Simulation summary

Sc5RhAu4 (#123) by PET-OMat-S (machine-learned potential) (remark: without LO-TO splitting) → highest phonon wavenumber at q = 0 (without LO–TO splitting) 272 cm-1
C16Cl8N2 (#2) by PET-OMat-S+D3(BJ) (machine-learned potential) (remark: without LO-TO splitting) → highest phonon wavenumber at q = 0 (without LO–TO splitting) 2240 cm-1
C2H4O2SSe (Pc), at 3 GPa by HSE06+D3(BJ) (remark: without LO-TO splitting) → highest phonon wavenumber at q = 0 (without LO–TO splitting) 3253 cm-1
CaGdPTe (R3m) by SevenNet-0 (machine-learned potential) (remark: without LO-TO splitting) → highest phonon wavenumber at q = 0 (without LO–TO splitting) 234 cm-1
YInF6 (R-3) by PET-MAD-S 1.6 (machine-learned potential) (remark: without LO-TO splitting) → highest phonon wavenumber at q = 0 (without LO–TO splitting) 595 cm-1
Cs2CuAuCl6 (#139) by DFT-PBEsol (remark: without LO-TO splitting) → highest phonon wavenumber at q = 0 (without LO–TO splitting) 369 cm-1
cesium uranyl tetrachloride (#12) by DFT-r2SCAN (remark: without LO-TO splitting) → highest phonon wavenumber at q = 0 (without LO–TO splitting) 910 cm-1; vs measured: highest zone-centre phonon = 922 cm⁻¹ (infrared spectroscopy)
hafnium germanate (#12) by SevenNet-0+D3(BJ) (machine-learned potential) (remark: without LO-TO splitting) → highest phonon wavenumber at q = 0 (without LO–TO splitting) 905 cm-1
Cu2AlGaO4 (#166) by DFT-PBEsol (remark: without LO-TO splitting) → highest phonon wavenumber at q = 0 (without LO–TO splitting) 774 cm-1
Ir7Mn2 (#162) by DFT-PBEsol (remark: not the ground state; without LO-TO splitting) → highest phonon wavenumber at q = 0 (without LO–TO splitting) 267 cm-1
Hg3GeO4 (#1) by MACE-MPA-0+D3(BJ) (machine-learned potential) (remark: without LO-TO splitting) → highest phonon wavenumber at q = 0 (without LO–TO splitting) 722 cm-1
MnPt6Ni5 (#71) by PET-OMat-S (machine-learned potential) (remark: without LO-TO splitting) → highest phonon wavenumber at q = 0 (without LO–TO splitting) 249 cm-1
C32H16O6 (#14), pressurized to 3 GPa by r2SCAN+D3(BJ) (remark: without LO-TO splitting) → highest phonon wavenumber at q = 0 (without LO–TO splitting) 3257 cm-1
SnPd2SeS2 (C2/m) by PET-OMat-S (machine-learned potential) (remark: without LO-TO splitting) → highest phonon wavenumber at q = 0 (without LO–TO splitting) 325 cm-1
HgZn5S4Te2 (R3) by PET-OMat-S (machine-learned potential) (remark: without LO-TO splitting) → highest phonon wavenumber at q = 0 (without LO–TO splitting) 294 cm-1
C30H32N2O2 (#2) by rVV10 (remark: without LO-TO splitting) → highest phonon wavenumber at q = 0 (without LO–TO splitting) 3126 cm-1
VMoMnGe (#216) by SOGGA (remark: not the ground state; without LO-TO splitting) → highest phonon wavenumber at q = 0 (without LO–TO splitting) 260 cm-1
MgSn2As2 (#166) by DFT-PBEsol (remark: without LO-TO splitting) → highest phonon wavenumber at q = 0 (without LO–TO splitting) 202 cm-1
Ru5Pd2Si2Ge2 (P3m1) by PET-OMat-S (machine-learned potential) (remark: without LO-TO splitting) → highest phonon wavenumber at q = 0 (without LO–TO splitting) 338 cm-1
Cs3NaSe4 (#71) by DFT-PBEsol (remark: without LO-TO splitting) → highest phonon wavenumber at q = 0 (without LO–TO splitting) 270 cm-1
GaCdBi2 (#225) by DFT-PBEsol (remark: without LO-TO splitting) → highest phonon wavenumber at q = 0 (without LO–TO splitting) 91 cm-1
Mn5Ga2Al (#139) by rVV10 (remark: not the ground state; without LO-TO splitting) → highest phonon wavenumber at q = 0 (without LO–TO splitting) 363 cm-1
Al3PAs2 (#119), with the lattice vectors of Ga3PAs2 by DFT-PBEsol (remark: without LO-TO splitting) → highest phonon wavenumber at q = 0 (without LO–TO splitting) 429 cm-1
FeC4N6 (#136) by DFT-PBEsol (remark: without LO-TO splitting) → highest phonon wavenumber at q = 0 (without LO–TO splitting) 2331 cm-1